Computed values

[PET-OMat-S (machine-learned potential)] tetragonal Co2AlCu (space group P4mm, no. 99) (remark: without LO-TO splitting): highest-frequency Γ mode without LO–TO splitting = 316 cm-1
[r²SCAN] D023 MnPd3: electronic density of states near the Fermi level (within about 0.2 eV) = 0.705 states/eV per atom, DOS spin polarization near E_F = -31.06 %, maximum spin magnetic moment on a single atom = 4.184 μB; vs lab value: ordered moment 4 μB (for Mn, give or take 0.2, by neutron diffraction, on a polycrystal)
[r²SCAN] rhombohedral RbSbSeTe (space group R3m, no. 160), on the lattice of KSbSeTe (remark: doubtful): reciprocal of the direction-averaged inverse hole effective mass = 0.608 mₑ
[MACE-MPA-0 (machine-learned potential)] orthorhombic Cu2Bi2TiO4SeS (space group Cmcm, no. 63): average volume per atom = 15.4 A^3/atom
[r²SCAN] tetragonal Ta4Nb3W (space group P4/mmm, no. 123), +1.6% uniaxial strain along [100]: electronic density of states near the Fermi level (within about 0.2 eV) = 1.227 states/eV per atom, strain energy E_s = 2.062 meV/atom, σ_uniaxial (tensile > 0) = 2.531 GPa
[HSE06] MnC18N5H16O4 (space group P-1), +3% uniaxial strain along [001]: net magnetic moment μ = 0.09 μB per atom
[PBEsol] monoclinic MnPd2Ni6 (space group C2/m, no. 12): mean distance d_avg of the 12 nearest atoms from the Mn site = 2.557 Å
[PBEsol] tetragonal NbTaGe (space group I4/mmm, no. 139) (remark: without LO-TO splitting): highest-frequency Γ mode without LO–TO splitting = 254 cm-1
[PET-OMat-S (machine-learned potential)] monoclinic MnAg8Cu2 (space group C2/m, no. 12): incompressibility = 94 GPa
[MACE-MPA-0 (machine-learned potential)] trigonal CsGeBiI6 (space group P-31c, no. 163): aggregate shear-wave velocity V_S = 0.870 km s⁻¹, θ_D from elastic constants = 77.29 K
[PBEsol] monoclinic Sn2Pb2HgS5 (space group Cm, no. 8): average volume per atom = 24.0 A^3/atom
[AM05] tetragonal Cu2AuAl (space group P4/mmm, no. 123), on the lattice of Pd2AuAl: computed bandgap = 0.00 eV
[HSE06] cubic K2TaBr6 (space group Fm-3m, no. 225) (remark: doubtful: the cells may be in different spin or electronic states, so their differences needn't come from the stated change): average volume per atom = 33.0 A^3/atom
[LDA] CsAgC2 (space group P42/mmc): average volume per atom = 27.2 A^3/atom
[PBEsol] Y2TaAs3O (space group Immm): wavenumber of the lowest-lying optical phonon at the Brillouin zone centre (negative if imaginary) = -88.15 cm-1
[WC] Pb3SnSe3Te (space group Amm2), -1% biaxial strain in the (001) plane: average volume per atom = 29.3 A^3/atom
[PBEsol+DMFT] FePtCuNi2 (space group Pm), Pm order with 47% unlike pairs: computed bandgap = 0.00 eV
[PBEsol] orthorhombic Co2Fe5Pd (space group Imm2, no. 44): net magnetic moment μ = 2.02 μB per atom
[TASK] rhombohedral AlZn2SbO6 (space group R3, no. 146): electron band mass = 0.34 mₑ
[MS2] orthorhombic LiO3 (space group Imm2, no. 44), +3.6% shear strain between [010] and [100]: electronic density of states near the Fermi level (within about 0.2 eV) = 0.192 states/eV per atom, average v_F = 3.475 10⁵ m/s
[PET-OMat-S (machine-learned potential)] orthorhombic Hf4Ru3Co (space group Pmmm, no. 47) (remark: without LO-TO splitting): highest-frequency Γ mode without LO–TO splitting = 192 cm-1
[r²SCAN] tetragonal Na2HgSnSe4 (space group I-42m, no. 121): electron band mass = 0.22 mₑ
[AK13] spinel Ge3N4: computed bandgap = 2.90 eV
[TPSS] hexagonal LiS (space group P63/mmc, no. 194): reciprocal of the direction-averaged inverse hole effective mass = 0.915 mₑ
[MACE-MPA-0 (machine-learned potential)] orthorhombic Al3BAs3Sb (space group Amm2, no. 38) (remark: without LO-TO splitting): highest-frequency Γ mode without LO–TO splitting = 411 cm-1
[r²SCAN] monoclinic Rb2NiPbO4 (space group P2/m, no. 10): electron band mass = 0.42 mₑ
[PBEsol] orthorhombic ordered K0.25Na0.75I (space group Cmmm, no. 65): average volume per atom = 35.3 A^3/atom
[HSE06+D3(BJ)] monoclinic ordered HgSe0.75S0.25 (space group Cm, no. 8): computed bandgap = 1.86 eV
[rSCAN] RuSi2 (space group Immm) (remark: doubtful: it includes the strain energy of another functional's geometry): formation energy = -0.32 eV per atom; vs lab value: RuSi2 (phase not stated): formation enthalpy -16 kcal/mol (298 K)
[PBEsol] monoclinic Pd3RuTe6 (space group Cm, no. 8): mean distance d_avg of the 6 nearest atoms from the Ru site = 2.612 Å
[HSE06+D3(BJ)] C4Cl3CoO4Ge (space group R3): wavenumber of the lowest-lying optical phonon at the Brillouin zone centre (negative if imaginary) = 52.36 cm-1
[optB88-vdW] SeO2 (space group P1): formation energy = -0.50 eV per atom; vs lab value: SeO2 (P42/mbc): formation enthalpy -225.67 kJ/mol (298 K)